DFT results

| crystal | space group | system | theory | remark | cell volume per atom [A^3/atom] | lab value |
|---|---|---|---|---|---|---|
| Hf2NbN3 | P-3m1 | - | GGA-PBEsol | - | 11.1 | - |
| ScAl6C2Te2 | Pm, #6 | - | GGA-PBEsol | - | 18.1 | - |
| ordered In0.25Al0.75P0.5As0.5 | Pmm2, #25 | at 1.5 gigapascals | GGA-PBE | - | 23.0 | - |
| AlSb | F-43m | - | revTPSS | - | 29.5 | volume = 28.86 Å³/atom (diffraction) |
| NbMoSe2S2 | P3m1, #156 | 10% unlike-species pairs, P3m1 ordering | PBE+D3(BJ) | - | 19.2 | - |
| MgSn5O6 | Pm, #6 | at 2.5 gigapascals | r²SCAN+D3(BJ) | - | 16.9 | - |
| ordered Na0.5Li0.5TaSe3 | Cmmm, #65 | - | TPSS | - | 23.6 | - |
| tetragonal BaO2 | I4/mmm, #139 | uniaxial strain ε = -1.5% along [110] | PET-OMat-S (machine-learned potential) | - | 17.1 | unstrained BaO2 (I4/mmm): volume = 16.52 Å³/atom (diffraction) |
| TiRu2NbO8 | Cmmm, #65 | - | GGA-PBEsol | doubtful | 10.7 | - |
| cubic BaSnO3 | Pm-3m, #221 | uniaxial strain ε = -0.75% along [110] | rigid-ion Morse (force field) | - | 14.0 | unstrained BaSnO3 (Pm-3m): volume = 13.87 Å³/atom (diffraction) |
| Ba2CaTi3O9 | Amm2, #38 | +1.5% biaxial strain parallel to (001) | rigid-ion Morse (force field) | doubtful | 12.6 | - |
| Pb2SeTe | R-3m | - | GGA-PBE | - | 32.6 | - |
| ZnAl2GeO6 | P-6m2, #187 | - | GGA-PBEsol | - | 10.4 | - |
| ordered Ba0.5Ca0.5GaBi | P2/m, #10 | uniaxial strain ε = +2.4% along [100] | PET-MAD-S 1.6 (machine-learned potential) | - | 31.9 | - |
| ordered In0.6Ga0.2Al0.2Sb | P1, #1 | 47% unlike-species pairs, P1 ordering | PET-OMat-S (machine-learned potential) | - | 33.8 | - |
| ZrSiO4 | P6_3mc, #186 | +1% biaxial strain parallel to (0001) | GGA-PBEsol | - | 23.4 | unstrained ZrSiO4 (I41/amd): volume = 10.94 Å³/atom (diffraction) |
| Y2GeSiO7 | Cm, #8 | +1.5% biaxial strain parallel to (010) | GGA-PBE | - | 14.1 | - |
| gray As | - | - | GGA-PBE | - | 22.5 | volume = 21.30 Å³/atom (4 K, diffraction) |
| LuInGa2O6 | Cm, #8 | - | GGA-PBE | - | 12.5 | - |
| Zn2STe | R3m | +2.25% uniaxial strain along [0001] | GGA-PBEsol | - | 24.3 | - |
| AgMoO3 | Pm-3m, #221 | - | GGA-PBE | - | 12.1 | - |
| MoCu | P4/nmm, #129 | - | EAM (force field) | doubtful: it relaxed to a cell whose proportions differ from the given one's by over 8% | 14.5 | - |
| Sn2GeSeTe2 | P-3m1, #164 | +1.6% biaxial strain parallel to (0001) | BLYP | - | 32.6 | - |
| Sr3ZrTi2O9 | P4/mmm, #123 | - | GGA-PBEsol | - | 12.6 | - |
| wurtzite MgO | P6_3mc, #186 | uniaxial strain ε = -0.8% along [11-20] | MACE-MPA-0 (machine-learned potential) | - | 12.1 | unstrained MgO (Fm-3m): volume = 9.34 Å³/atom (diffraction) |
| Mn3S2Se | I-4m2, #119 | - | GGA-PBE | not the ground state | 23.6 | - |
| LaFeAl2O6 | I-42m | - | CHGNet 0.3.0 (machine-learned potential) | not the ground state | 10.3 | - |
| CuSi4 | Ccce, #68 | - | PET-MAD-S 1.6 (machine-learned potential) | doubtful: it relaxed to a cell whose proportions differ from the given one's by over 8% | 14.5 | - |
| TaW3Se8 | Pmm2, #25 | -1.5% biaxial strain parallel to (010) | PBE+D3(BJ) | - | 19.7 | - |
| TaNbCrN3 | Imm2, #44 | - | GGA-PBEsol | - | 9.9 | - |
| ordered Ge0.5Si0.5O2 | C2, #5 | -3.6% biaxial strain parallel to (001) | MACE-MPA-0 (machine-learned potential) | - | 15.5 | - |
| Pt2NiCd | C2/m, #12 | +0.5% biaxial strain parallel to (010) | MACE-MPA-0 (machine-learned potential) | - | 15.5 | - |